crystal & symmetry & system & method & remark & result & measured \\
\hline
carborundum (SiC) & P6₃mc, hexagonal & +1% biaxial strain in the (0001) plane, other dimensions held & HSE06@PBE & doubtful: the k-mesh, or the interpolation on it, may be too coarse & computed band gap 2.86 eV & unstrained SiC (4H, P63mc): band gap = 3.23 eV (300 K) \\
Na2Te & Fm-3m & - & HSE06 & - & computed band gap 2.80 eV & - \\
ordered Ta₀.₂₅Nb₀.₇₅Co₂ & R3m, rhombohedral & - & PBE & - & density of states within about 0.4 eV of the Fermi energy 1.551 states/eV per atom; degree of spin polarisation around E_F -5.09 %; maximum local spin moment 0.224 μB & - \\
AuCu2Sn3 & P-3m1 & - & PET-OMat-S (machine-learned potential) & - & Voigt–Reuss–Hill shear modulus 25.21 GPa; Hill-averaged Young's modulus 68.00 GPa; elastic stiffness c11 100.9 GPa; elastic stiffness c12 63.36 GPa; elastic stiffness c13 56.28 GPa; elastic stiffness c33 121.6 GPa & - \\
LiCoPO4 & Pnma & - & PBE+U & - & heat of formation -2.38 eV atom⁻¹ & - \\
ZrGa₃ & I4/mmm, tetragonal & - & PBE & - & atomic volume 17.6 Å³ per atom & volume = 17.21 Å³/atom (diffraction) \\
Fe9CoPd2 & P4/mmm & - & EAM (force field) & - & Voigt–Reuss–Hill shear modulus 71.09 GPa; Hill-averaged Young's modulus 188.6 GPa; elastic stiffness c11 307.2 GPa; elastic stiffness c12 84.15 GPa; elastic stiffness c13 156.4 GPa; elastic stiffness c33 221.9 GPa & - \\
ordered NiSi₀.₂₅Ge₀.₇₅ & Pm, monoclinic & +1% uniaxial strain along [010] & PBEsol & - & maximum first-shell bond length around silicon 2.427 Å; average transverse strain -0.427 % & - \\